Crystal	Symmetry	System	Method	Remark	Result	observed
LiCoP₂O₇	P1	-	r2SCAN+U	-	E_f -2.21 eV atom⁻¹	-
Pr₆O₈(O₂)	P1	-	r²SCAN	-	density 6.63 g/cm^3; energy above the convex hull of competing phases 55 meV atom⁻¹	-
KSi₂O₄Br	R3̄m	-	r2SCAN+rVV10	-	density 2.47 g/cm^3; energy above the convex hull of competing phases 77 meV atom⁻¹; crystal binding energy relative to isolated atoms 5.64 eV atom⁻¹	-
LaMnSb₂	P4/nmm	-	r2SCAN+rVV10	-	largest atomic magnetic moment 4.15 Bohr magnetons; magnetisation μ0M 0.00 T; Fermi-level spin polarization magnitude 0.0 %; energy of the lowest non-ferromagnetic order relative to the ferromagnetic state -1 meV per magnetic atom	-
EuNb₂VN₄	P3̄m1	-	r²SCAN	-	volume 11.2 A^3/atom	-
SrLu₂SnO₆	P2₁	-	r²SCAN	-	volume 13.2 A^3/atom	-
ThOsGe₃	I4mm	-	r²SCAN	-	volume 19.7 A^3/atom	-
In₄Sb₃P	Pmm2	-	r2SCAN+rVV10	-	K0 50 GPa	-
KLaPtO3	Pmmn	-	HSE06	-	calculated smallest valence-to-conduction band separation at the same k-point 1.70 eV	-
GeAsSe	P222₁	-	r2SCAN+D4	-	volume 26.4 A^3/atom	GeAsSe (Pnna): volume 24.94 Å³/atom (diffraction)
HgPdSe₂	C2/m	-	optB86b-vdW	-	E_f -0.23 eV atom⁻¹	-
CaF2	P42/mnm	no spin	r²SCAN	-	calculated band gap Eg 7.60 eV	CaF2 (fluorite, Fm-3m): band gap 12.11 eV (298 K)
WB4	P63/mmc	-	r²SCAN	-	net magnetic moment μ 0.00 μB per atom	-
M-type lutetium tantalate	-	-	HSE06	-	calculated smallest valence-to-conduction band separation at the same k-point 5.90 eV	-
K₂CaOsO₆	Fm3̄m	-	PBE	-	net magnetic moment μ 0.00 μB per atom	-
BaPd₄CuPb₃	Cmcm	-	r²SCAN	-	net magnetic moment μ 0.00 μB per atom	-
KLiMgSi	F4̄3m	-	r²SCAN	-	net magnetic moment μ 0.00 μB per atom	-
ThPt2Ge2	P4/nmm	no spin	r²SCAN	-	E_f -0.99 eV atom⁻¹	-
SrNbF₆	Fm3̄m	-	r²SCAN	the magnetic order is undecided	net magnetic moment μ 0.00 μB per atom	-
molybdite (molybdenum(VI) oxide)	-	compare: structure	BEEF-vdW	relaxed again to a b axis 13% longer than its try's	energy of formation ΔEf at the BEEF-vdW level -1.913 eV atom⁻¹; BEEF-vdW ensemble standard deviation of the formation energy 0.222 eV atom⁻¹; ensemble standard deviation of the energy relative to the lower-energy structure reported in its trial 6 meV atom⁻¹; percentage of ensemble members favoring it over the trial's reported lower-energy structure 2 %	formation enthalpy -180 kcal/mol, or -1.95 eV/atom
Fe₂SbAs	Pmmn	-	r²SCAN	-	density 7.70 g/cm^3; energy above the convex hull of competing phases 77 meV atom⁻¹; crystal binding energy relative to isolated atoms 3.66 eV atom⁻¹; N(EF) 0.64 per eV per atom	-
K₃Fe₂Br₂Cl₇	C2/m	-	r2SCAN+U+rVV10	-	density 2.93 g/cm^3; energy above the convex hull of competing phases 20 meV atom⁻¹	-
Th(SO₄)(SeO₄)	I4̄m2	-	HSE06	-	calculated smallest valence-to-conduction band separation at the same k-point 5.92 eV	-
K₃Si₃B₁₁	Cm	-	r2SCAN+rVV10	-	net magnetic moment μ 0.00 μB per atom	-
Cu2CrVO4	P2/m	-	r2SCAN+U	the magnetic order is undecided	largest atomic magnetic moment 2.43 Bohr magnetons; magnetisation μ0M 0.00 T; energy of the lowest non-ferromagnetic order relative to the ferromagnetic state -10.2 meV per magnetic atom	-
Ru2OsRh2Ir3	Cmmm	-	PBE	-	K0 324 GPa	-
LiYSe2	P4/mmm	-	r²SCAN	-	E_f -1.88 eV atom⁻¹	-
Na₂AuP	Cmcm	start: r²SCAN	GW (G0W0@r2SCAN)	-	calculated band gap Eg 0.95 eV	-
U2AsP	P2/m	-	r²SCAN	-	density 9.87 g/cm^3; energy above the convex hull of competing phases 19 meV atom⁻¹; crystal binding energy relative to isolated atoms 5.55 eV atom⁻¹; N(EF) 0.63 per eV per atom	-
nickel monophosphide (NiP)	Pbca	-	PBE	-	volume 12.8 A^3/atom	volume 12.72 Å³/atom (diffraction)
Mn₂Fe₆O₁₁	P1	-	r²SCAN	-	E_f -1.65 eV atom⁻¹	-
CoSiSb	Pmn21	-	r²SCAN	-	E_f 0.04 eV atom⁻¹	-